Simulation summary

| crystal | symmetry | case | method | remark | result | expt. |
|---|---|---|---|---|---|---|
| manganese thiophosphate (MnPS3) | C2/m, #12 | - | BEEF-vdW | in its own antiferromagnetic order | total magnetic moment per atom 0.00 μ_B/atom | - |
| wolframite-type manganese(II) tungstate | - | - | BLYP | - | computed E_gap 1.37 eV | - |
| α-VIr | Cmmm, #65 | - | AM05 | - | V spin moment 0.00 μB | - |
| LuAg2 | I4/mmm, #139 | - | SCAN | - | lattice parameter a 3.611 angstrom; c-axis lattice parameter 9.036 angstrom | a = 3.628, c = 9.113 Å (MoSi2 type) |
| C15 LaPt2 | Fd-3m, #227 | - | vdW-DF2 | - | cell volume per atom 22.4 Å3/atom | volume 19.58 Å³/atom (diffraction) |
| silver pyrovanadate (Ag4V2O7) | Pbca, #61 | - | r²SCAN+D3 | - | cell volume per atom 13.2 Å3/atom | - |
| Zr2Ga | I4/mcm, #140 | - | RPBE | - | cell volume per atom 21.0 Å3/atom | volume 20.39 Å³/atom (diffraction) |
| LiClO4 | Pnma | - | PBE | - | E_form -0.56 eV per atom | formation enthalpy -381 kJ/mol (298.15 K, evaluated thermochemical table) |
| EuZn2P2 | P-3m1 | - | PBE0 | - | Eu spin moment 6.89 μB | - |
| magnesium tetraboride (MgB4) | Pnma, #62 | - | RPBE | - | computed E_gap 0.35 eV | - |
| potassium chlorate(VII) (KClO4) | Pnma, #62 | - | r²SCAN+rVV10 | - | cohesive energy (Ec) 3.07 eV per atom | - |
| Cu12Sb4S13 | I-43m, #217 | - | OFR2 | - | cell volume per atom 18.4 Å3/atom | volume 19.00 Å³/atom (295 K, diffraction) |
| LaNiC2 | Amm2 | - | r²SCANh | - | lattice parameter a 3.999 angstrom; b 4.524 angstrom; c-axis lattice parameter 6.126 angstrom | a = 3.96, b = 4.564, c = 6.203 Å (orthorhombic Amm2, powder XRD, on the paper's own axes) |
| rock salt hafnium monocarbide | Fm-3m, #225 | - | PET-MAD, Reuss's bound at 300 K, on a structure that the potential relaxed and DFT didn't | - | bulk elastic modulus 212 GPa | bulk modulus 241 GPa (298 K) |
| hcp technetium | - | - | PBEsol | - | lattice parameter a 2.724 angstrom; c-axis lattice parameter 4.358 angstrom | a = 2.735, c = 4.388 Å (hcp) |
| Ba2V2Te2O11 | P21/m | on the r2SCAN structure | LC-ωPBE | - | computed E_gap 9.88 eV | - |